Computed values

When MnZn3SeTe3 (Amm2) (pressurized to 1 GPa) is calculated with BLYP, the largest local magnetic moment (spin contribution) is 4.171 μB.
We ran hybrid DFT (HSE06) on ScTaO4 (I41md) and found that its calculated band gap is 4.77 eV.
When CuMnTiO4 (Imma) is calculated with PBE+U, the length of lattice vector a is 5.925 Å, the cell length b is 5.935 Å and the cell length c is 8.969 Å.
We ran PET-OMAD-S (machine-learned potential) on Ru4Ir3 (P3m1) (at 12 GPa) and found that its mean atomic volume is 13.2 A^3/atom.
We ran DFT (PBEsol) on Sr6CN2Se (P4/mmm) and found that its mean atomic volume is 24.8 A^3/atom.
We ran LDA (VWN) on TaW (R-3m) and found that its near-Fermi-level density of states (DOS, window half-width ≈ 0.2 eV) is 1.148 states/eV per atom and its mean carrier speed at the Fermi energy is 4.945 10⁵ m/s.
When GeSi4C (P3m1) is calculated with GFN1-xTB (tight binding), the near-Fermi-level density of states (DOS, window half-width ≈ 0.2 eV) is 0.055 states/eV per atom, the GH is 17.61 GPa, the VRH-averaged elastic modulus E is 49.45 GPa, the elastic stiffness c11 is 99.84 GPa, the elastic stiffness c12 is 90.88 GPa and the elastic stiffness c13 is 49.81 GPa.
We ran DFT (PBEsol) on rhombohedral Al4C3 ((0001)-plane biaxial strain: -1.5%) and found that its strain perpendicular to the (0001) plane is 0.450 %.
When ZrSi5C6 (R3) is calculated with DFT (PBE), the mean atomic volume is 11.3 A^3/atom.
We ran rSCAN on In8SeS4Te3 (Cmm2) (remark: doubtful: it includes the strain energy of another functional's geometry) and found that its heat of formation is -0.46 eV per atom.
We ran vdW-DF-C09 on TiWO5 (Amm2) ((001)-plane biaxial strain: -2.4%) and found that its mean atomic volume is 12.6 A^3/atom.
When WReS4 (P-6m2) (pressurized to 3 GPa) is calculated with r2SCAN+rVV10, the magnetization M is 0.13 Bohr magnetons per atom.
When TiSnS4 (C2/m) is calculated with SCAN (remark: doubtful: it includes the strain energy of another functional's geometry), the heat of formation is -0.91 eV per atom.
When AlNbO4 (P-4m2) (at the lattice parameters of ScNbO4) is calculated with DFT (PBEsol) (remark: doubtful), the mh* (harmonic average over directions) is 0.980 m_e.
We ran DFT (PBEsol) on ZrSSe (P3m1) ([11-20] axis strained uniaxially by +1.2%) and found that its calculated band gap is 0.35 eV. In experiments on unstrained ZrSSe (alloy, P-3m1), the band gap is 1.32 eV (optical absorption).
We ran GW (G0W0 from PBE) on ordered Cd0.5Zn0.5S (P-4m2) ((110)-plane biaxial strain: -0.5%) and found that its calculated band gap is 2.20 eV.